First-principles data

- Ru8Si (space group I4/mmm, #139), under uniaxial strain of +1.2% in the [110] direction: HSE theoretical band gap 0.00 eV
- PtHfS3Te (space group P3m1, #156), ε = +4.5% along [0001], all other strain components zero: HSE12s theoretical band gap 0.91 eV
- SnCdPb2S4 (space group P4mm, #99): PBE0 theoretical band gap 1.06 eV
- monoclinic Cu2GeS3 (space group Cc), +2.25% shear strain between [001] and [010]: r²SCAN theoretical band gap 0.44 eV; vs expt.: unstrained Cu2GeS3 (Cc): band gap = 1.59 eV (exciton photoluminescence)